DFT results

crystal, space group, system, theory, remark, result, observed
LaIn3, "Pm-3m, no. 221", uniaxially strained by +4.5% along [110], PET-OMAD-S (machine-learned potential), -, E_strain 9.381 meV per atom; σ_uniaxial (tensile > 0) 2.255 GPa, -
L21 ScPd2In, -, -, PBEsol, -, C44 69.81 GPa; Poisson's ratio (Hill) 0.360; isotropic aggregate VP 4.620 km s⁻¹; isotropic aggregate VS 2.162 km s⁻¹; Debye temperature from elastic constants 281.5 K, -
B3 AlAs, -, uniaxially strained by -2.4% along [110], AM05, -, average electron effective mass 0.32 m_0, "unstrained AlAs (zincblende, F-43m): electron mass 0.35 m_e (300 K)"
ScGaN2, "P3m1, no. 156", at 10 GPa, HSE06, -, theoretical VBM–CBM gap 3.7 eV, -
NiAs-type SnCu, -, at 2 GPa, PBEsol, -, mean atomic volume 18 A^3/atom, SnCu (P63/mmc) at ambient pressure: volume 19.33 Å³/atom (diffraction)
Ti2VCN2, I4mm, -, PBEsol, -, minimum optical phonon frequency ω_min at the Γ point (imaginary modes negative) 213.5 1/cm, -
rock-salt KBr, -, -, PBEsol, -, mean atomic volume 35 A^3/atom, volume 35.69 Å³/atom (diffraction)
CuAl5, P2/m, on the lattice of AgAl5, PBEsol, -, "near-Fermi-level density of states (DOS, window half-width ≈ 0.2 eV) 0.386 states/eV per atom; orientationally averaged unscreened plasma frequency 9.319 eV; orientation-averaged ρλ product 7.062 10⁻¹⁶ Ω m²", -
Ni3CdN, Pm-3m, -, PBE, -, mean atomic volume 12 A^3/atom, volume 11.40 Å³/atom (diffraction)
Sc3ZnC, Pm-3m, -, PBEsol, -, mean atomic volume 18 A^3/atom, -
WMoCSi, "P3m1, no. 156", -, r²SCAN, -, mean atomic volume 13 A^3/atom, -
CuTlTe2, I-42d, -, PET-OMAD-S (machine-learned potential), without LO-TO splitting, highest phonon wavenumber at q = 0 (without LO–TO splitting) 185 1/cm, -
Al2PSb, "P3m1, no. 156", -, PBEsol, -, minimum optical phonon frequency ω_min at the Γ point (imaginary modes negative) 62.57 1/cm; lattice contribution to the thermal conductivity normal to the c axis at room temperature 29.35 W/(m K), -
zinc-blende ZnSe, F-43m, -, GLLB-SC, -, mh* (harmonic average over directions) 0.273 m_0, "hole mass 0.6 m_e (zincblende, 300 K)"
cubic BaF2, -, -, PBEsol, -, theoretical VBM–CBM gap 6.8 eV, band gap 11.0 eV (cubic fluorite)
Ca2As, "I4/mmm, no. 139", -, PET-OMAD-S (machine-learned potential), -, bulk modulus 41 GPa, -
hexagonal WC, "P-6m2, no. 187", -, PBEsol, -, mean atomic volume 10 A^3/atom, volume 10.32 Å³/atom (diffraction)
cubic Rb2Se, -, at 2 GPa, r²SCAN, -, average electron effective mass 0.33 m_0, -
InAl2N2As, "I-4m2, no. 119", -, PET-OMat-S (machine-learned potential), without LO-TO splitting, highest phonon wavenumber at q = 0 (without LO–TO splitting) 529 1/cm, -
Ga2PAs, R-3m, -, PET-OMat-S (machine-learned potential), -, C44 39.19 GPa; Poisson's ratio (Hill) 0.328; isotropic aggregate VP 4.607 km s⁻¹; isotropic aggregate VS 2.332 km s⁻¹; Debye temperature from elastic constants 295.0 K, -
CsCl-type PdCu, -, -, r²SCAN, -, mean atomic volume 13 A^3/atom, volume 13.34 Å³/atom (diffraction)
TiCu, "P3m1, no. 156", -, r²SCAN, -, heat of formation 0.1 eV per atom, "TiCu (P4/nmm): formation enthalpy -22.2 kJ/mol (powder, calorimetry)"
ZnO, F-43m, -1.2% uniaxial strain along [110], Tersoff (force field), -, E_strain 0.894 meV per atom; σ_uniaxial (tensile > 0) -2.174 GPa, -
RbYS2, "R-3m, no. 166", "(0001) biaxial strain, ε = -0.8%", PBEsol, -, bulk modulus 48 GPa, -